Simulation summary

Crystal, Symmetry, System, Method, Result, experiment
tetragonal ZrY2N3, "I4/mmm, no. 139", -, DFT-r2SCAN, formation energy -2.01 eV/atom, -
orthorhombic NbVC2, "Pmm2, no. 25", -, MS-PBEl, volume 10.4 Å³/atom, -
rhombohedral β-CuCNS, -, "uniaxially strained by +2% along [11-20], zero transverse strain", PBEsol0, calculated smallest direct gap 4.321 eV, "CuCNS (rhombohedral beta-CuCNS, R3m): smallest direct gap 3.84 eV (film, UV-vis absorption)"
Ta4Au, I4/m, -1% biaxial strain in the (110) plane, DFT-HSE06, volume 17.8 Å³/atom, -
Ca2LaTaO6, R-3, -1.6% biaxial strain in the (0001) plane, MACE-MPA-0 (machine-learned potential), "energy relative to the unstrained cell 6.693 meV/atom; mean in-plane stress, positive in tension -4.584 GPa", -
cubic InN, -, (110) in-plane biaxial strain of -4.5%, vdW-DF3-opt1, lowest optical phonon at the zone centre (negative if imaginary) 468.2 cm⁻¹, -
monoclinic TaFeTe3, "P2_1/m, no. 11", -, r²SCAN+D3(BJ), magnetic moment 0.46 μB/atom, -
PdCuIn4, P4/mmm, -, DFT-r2SCAN, volume 21.3 Å³/atom, -